{"formula": "monoclinic AlGaPSb", "sg": "Pm", "case": "in the unit cell of AlGaPAs", "xc": "HSE06@PBE", "calculated smallest valence-to-conduction band gap at the same k-point [eV]": 0.889}
{"formula": "orthorhombic Ti2GeSi3", "sg": "C222", "case": "-0.75% axial strain in the [001] direction", "xc": "PET-OMAD-S (machine-learned potential)", "volume [A^3/atom]": 14.2}
{"formula": "monoclinic AlNbO4", "sg": "P2/c", "xc": "SevenNet-l3i5 (machine-learned potential)", "Voigt–Reuss–Hill shear modulus [GPa]": 67.67, "polycrystalline Young's modulus (Hill) [GPa]": 182.0, "Poisson's ratio from the Hill-averaged bulk and shear moduli": 0.345, "polycrystalline longitudinal elastic wave velocity v_l [km/s]": 7.644, "polycrystalline transverse sound velocity [km/s]": 3.722, "Θ_D (elastic) [K]": 570.0}
{"formula": "In5Ga3S8", "sg": "C2", "xc": "AM05", "calculated smallest valence-to-conduction band gap at the same k-point [eV]": 0.976}
{"formula": "cubic GeTe", "measured": "GeTe (amorphous): optical gap 0.52 eV (298 K, photon energy where absorption coefficient is 100 cm-1)", "xc": "DFT-HSE06", "remark": "doubtful: the step to a band edge, which was taken from another method's bands, may not hold here", "calculated bandgap [eV]": 0.31}
{"formula": "orthorhombic PbAu2ZrSe4", "sg": "Imm2", "xc": "DFT-PBE", "volume [A^3/atom]": 27.4}
{"formula": "cubic PbVSe3", "sg": "Pm-3m", "xc": "DFT-PBEsol", "remark": "not the ground state", "lowest zone-center optical phonon frequency (negative if imaginary) [1/cm]": -117.9}
{"formula": "orthorhombic In2GaP3", "sg": "Imm2", "xc": "GW (G₀W₀@PBE)", "calculated smallest valence-to-conduction band gap at the same k-point [eV]": 1.544}
{"formula": "orthorhombic Mg2Zn3O5", "sg": "Imm2", "case": "biaxially strained by +3.6% in the (010) plane", "xc": "DFT-PBEsol", "largest Zn–ligand distance in the first coordination shell [Å]": 2.020, "strain perpendicular to the (010) plane [%]": -2.884}
{"formula": "monoclinic WMoS2Se2", "sg": "Pm", "case": "+3% biaxial strain in (001), no Poisson relaxation", "xc": "GFN1-xTB (tight binding)", "hole conductivity effective mass (directional harmonic mean) [m₀]": 0.566, "E_strain [meV atom⁻¹]": 19.23, "mean biaxial stress (tension positive) [GPa]": 5.365}
{"formula": "Ga3P2As", "sg": "Imm2", "case": "+2.4% uniaxial strain along [001]", "xc": "DFT-r2SCAN", "remark": "doubtful", "m_e* [m₀]": 0.10}
{"formula": "monoclinic Ge3Si7", "sg": "Cm", "case": "-1.6% axial strain in the [010] direction", "xc": "RPBE", "m_e* [m₀]": 0.26}
{"formula": "monoclinic Ti4CN3", "sg": "C2/m", "xc": "PET-OMat-S (machine-learned potential)", "lowest zone-center optical phonon frequency (negative if imaginary) [1/cm]": 193.9}
{"formula": "monoclinic PdPt2NiSi4", "sg": "Pm", "case": "[001]–[100] shear strain: +4.5%", "xc": "DFT-r2SCAN", "average distance from each atom to its closest neighbor [Å]": 2.347, "shortest center-to-vertex distance in the Pd coordination polyhedron [Å]": 2.311, "largest Pd–ligand distance in the first coordination shell [Å]": 2.870}
{"formula": "tetragonal Pr2VCrO6", "sg": "P4/mmm", "xc": "TPSS", "electronic DOS in a window of about ±0.2 eV centered on the Fermi energy [states/eV per atom]": 0.632, "spin polarization near E_F [%]": 95.81, "maximum local spin moment [Bohr magnetons]": 2.612}
{"formula": "InSbSeTe2", "case": "sheet, +6% biaxial strain in its plane", "xc": "DFT-r2SCAN", "remark": "doubtful", "ionization potential (IP) [eV]": 5.78}
{"formula": "orthorhombic FePO4", "sg": "Cmcm", "case": "ferromagnetic (001) planes stacked antiferromagnetically", "measured": "FePO4 (Pnma): ordered moment 4.15 μB (for Fe, at 2 K, by neutron diffraction, on a powder)", "xc": "DFT-HSE06", "calculated smallest valence-to-conduction band gap at the same k-point [eV]": 3.269, "maximum local spin moment [Bohr magnetons]": 4.273}
{"formula": "orthorhombic Pb3F5Br", "sg": "Cmc21", "case": "4.5 GPa", "xc": "PBE0@PBE", "calculated bandgap [eV]": 5.18}
{"formula": "L10 NiPt", "sg": "P4/mmm", "measured": "Ni0.5Pt0.5 (alloy, Fm-3m): ordered moment 0.28 μB (for Ni, magnetic diffuse neutron scattering)", "xc": "DFT-r2SCAN", "electronic DOS in a window of about ±0.2 eV centered on the Fermi energy [states/eV per atom]": 1.023, "⟨v_F⟩ [10⁵ m/s]": 4.163, "spin polarization near E_F [%]": -63.34, "maximum local spin moment [Bohr magnetons]": 0.963}
{"formula": "trigonal Sn3S2Se4", "sg": "P-3m1", "xc": "DFT (LDA)", "calculated bandgap [eV]": 0.50}
{"formula": "monoclinic NbNO", "sg": "C2/m", "xc": "SevenNet-l3i5+D3(BJ) (machine-learned potential)", "energy difference ΔE with respect to the P21/c phase [meV atom⁻¹]": 97.85}
{"formula": "rhombohedral GaAl3O6", "sg": "R-3", "measured": "GaAl3O6 (alloy, R-3c): band gap 7.88 eV (film, XPS energy-loss onset)", "xc": "PBE0@PBE", "calculated bandgap [eV]": 7.03}
{"formula": "monoclinic LiAg3Rh2O6", "sg": "C2/m", "case": "+3% axial strain in the [001] direction", "xc": "DFT-PBE", "volume [A^3/atom]": 12.8}
{"formula": "Ta2Nb3C2N3", "sg": "Amm2", "case": "+2% biaxial strain in the (001) plane", "xc": "RPBE", "electronic DOS in a window of about ±0.2 eV centered on the Fermi energy [states/eV per atom]": 0.515}
{"formula": "orthorhombic W2Rh3Co3", "sg": "Amm2", "xc": "DFT-PBEsol", "largest Co–ligand distance in the first coordination shell [Å]": 2.735}
{"formula": "orthorhombic GaAlN2", "sg": "Pmc21", "case": "-3% [010] uniaxial strain, lateral dimensions fixed", "xc": "DFT-PBE", "hole conductivity effective mass (directional harmonic mean) [m₀]": 0.660, "E_strain [meV atom⁻¹]": 11.29, "uniaxial stress σ (positive in tension) [GPa]": -10.78}
{"formula": "tetragonal In2PSb", "sg": "P-4m2", "xc": "PET-OMat-S (machine-learned potential)", "Voigt–Reuss–Hill shear modulus [GPa]": 23.89, "polycrystalline Young's modulus (Hill) [GPa]": 61.02, "elastic stiffness constant C11 [GPa]": 84.32, "elastic stiffness constant C12 [GPa]": 17.76, "elastic stiffness constant C13 [GPa]": 34.90, "elastic stiffness constant C33 [GPa]": 66.67}
{"formula": "HfTiTe4", "sg": "P-4m2", "xc": "revPBE", "remark": "doubtful: it includes the strain energy of another functional's geometry", "formation enthalpy [eV atom⁻¹]": -0.40}
{"formula": "theta-TaN", "case": "biaxially strained by +1% in the (0001) plane", "measured": "unstrained TaN (P-6m2): volume 10.78 Å³/atom (diffraction)", "xc": "SevenNet-0 (machine-learned potential)", "volume [A^3/atom]": 11.1}
{"formula": "ZrNbCN", "sg": "P4mm", "case": "+3% uniaxial strain along [001], other dimensions held", "xc": "DFT-r2SCAN", "remark": "doubtful", "E_strain [meV atom⁻¹]": 16.76}
{"formula": "monoclinic Ge7C", "sg": "C2/m", "xc": "GFN1-xTB (tight binding)", "polycrystalline transverse sound velocity [km/s]": 2.706, "Θ_D (elastic) [K]": 325.1}
{"formula": "L12 PtNi3", "sg": "Pm-3m", "case": "on the lattice of PtCu3", "measured": "unstrained PtNi3 (Cu3Au type, Pm-3m): saturation moment per atom 0.415 μB (0 K, ordered state)", "xc": "DFT-PBEsol", "net spin moment [Bohr magnetons per atom]": 0.63}